Simulation summary

Formula; Symmetry; Case; Theory; Remark; Result; measured
InAl₂NP₂; P3m1, trigonal; (112̄0) slab, 3.7 Å film; PBEsol+D3(BJ); doubtful: it includes the strain energy of another functional's geometry; surface energy 0.6 J m-2; -
NaMgBO₃; C2/c, monoclinic; Pb-on-Na substitution, 1 in 6; SevenNet-l3i5 (machine-learned potential); -; substitution energy 3.1 eV; -
cubic KBH4; F-43m; (110) surface, 4.7 Å film; HSE06+D3(BJ); -; theoretical minimum direct band gap 6.586 eV; -
γ-LiAlO₂; -; -; WC; -; ΔH_f -2.8 eV atom⁻¹; formation enthalpy = -1188 kJ/mol (298.15 K, isoperibol solution calorimetry)
LiBiO₃; R3̄, rhombohedral; -; r2SCAN+rVV10; -; compression modulus 75 GPa; -
spinel CuCo₂S₄; -; P-on-S substitution, 12.5% P; GGA-PBE; -; density of electronic states g(E) within roughly 0.4 eV on either side of the Fermi level 0.502 states/eV per atom; -
Al₂AsSb; R3m, rhombohedral; Sn-on-Al substitution (next to 3 As and 1 Sb), 1 in 14; PBE0; doubtful; total magnetic moment per cell 1 Bohr magnetons; -
K₂MgZnF₆; Fm3̄m, cubic; -; GGA-PBE; doubtful; directionally averaged hole effective mass (harmonic mean) 4.589 mₑ; -
CoPdGe; P4/nmm, tetragonal; (100) slab, 8.9 Å film; DFT-LDA; -; theoretical band gap 0.0 eV; -
In3GaSe3S; -; sheet; GGA-PBEsol; -; alloy formation energy referenced to the corresponding In₃GaSe₄ and In₃GaS₄ sheets 0.334 meV/atom; -
In₄Se₃S; -; two-dimensional (2D) nanosheet; LAK; doubtful; VBM depth below vacuum 6.3 eV; -
Zr2Fe; I4/mcm; (101) surface, 4.2 Å film; r2SCAN meta-GGA; -; surface energy 1.8 J m-2; -
Zr₂NbSiN₂; Cm, monoclinic; -; PET-MAD-S 1.6 (machine-learned potential); -; "G_Hill 44.36 GPa; VRH Young's modulus 118.3 GPa; highest Gamma-point phonon wavenumber of the calculated cell 719.6 1/cm"; -
HfTiO4; P2/c; -; GGA-PBEsol; -; "a-axis length 5.459 Å; cell length b 5.469 Å; cell length c 5.727 Å; D_calc 6.398 g/cm³; ⟨d_NN⟩ 1.945 Å; β angle of the conventional unit cell 118.2 °"; HfTiO4 (Pbcn): density = 7.21 g/cm³
trigonal Cs₃Sb₂Br₉; -; Sn-on-Sb substitution, 1 in 4; GGA-PBEsol; doubtful: the moment doesn't fit the electron count, so bands are partly filled on this k-mesh; "total magnetic moment per cell 0.778 Bohr magnetons; largest local spin magnetic moment μ_spin 0.231 Bohr magnetons"; -
rock-salt TaC; Fm-3m; -; GGA-PBEsol; -; volume 11 Å³ per atom; volume = 11.04 Å³/atom (diffraction)